First-principles data

Task: estimate the PBE+SOC result for c-Si.
Answer: volume 20.7 Å³/atom
When it is measured, the volume is 20.02 Å³/atom (298 K, diffraction).

Q: What does MS2 give for SiGe [R-3m] (+2% equibiaxial strain in (0001))?
A: The volume is 22.1 Å³/atom.

Q: What does PBEsol give for Al2Ga2SbAs3 [Fmm2] (at p = 2 GPa)?
A: The volume is 23.6 Å³/atom.

Q: What does PBE give for Si2GeSn [P3m1]?
A: The volume is 24.9 Å³/atom.

Q: What does PBEsol give for Cu4Ag2GaSn [Amm2] (+1% biaxial strain in the (010) plane)?
A: The volume is 14.5 Å³/atom.

Task: estimate the SevenNet-l3i5 (machine-learned potential) result for cubic perovskite ZrPbO3.
Answer: volume 14.9 Å³/atom
When ZrPbO3 (Pbam) is measured, the volume is 14.27 Å³/atom (100 K, diffraction).

Q: What does vdW-DF give for WMo3S3Te5 [Pm] (at 4 GPa)?
A: The volume is 23.3 Å³/atom.

Q: What does r2SCAN give for In2BSb2As [Imm2]?
A: The volume is 26.6 Å³/atom.